DFT results

CsRbK2Cd4As4 in C2/m, +2.4% uniaxial strain along [001] by LDA => calculated band gap 0.0 eV
Ca4Bi6O13 in Amm2, at 5 GPa by r2SCAN => calculated band gap 2.2 eV [lab value: Ca4Bi6O13 (Amm2) at ambient pressure: band gap = 2.82 eV (powder, diffuse reflectance)]
BaAu2Sn2 in I4/mmm by HSE06 => calculated band gap 0.0 eV
AlB2N3 in Cmc21 by HSE06 => calculated band gap 5.8 eV
InAl3SbAs3 in P3m1, +1.5% biaxial strain in the (10-10) plane by DD-RSH-CAM => calculated band gap 1.0 eV
BaAg$_2$SiS$_2$Te$_2$ in C2, +2.4% biaxial strain parallel to (001), zero out-of-plane strain by HSE06 => calculated band gap 1.9 eV
CaMgTl$_2$BrCl$_5$ in P1 by optB88-vdW => calculated band gap 3.7 eV
Sr$_2$Hf$_3$S$_8$ in C2/m, external pressure of 2 GPa by HSE06 => calculated band gap 2.6 eV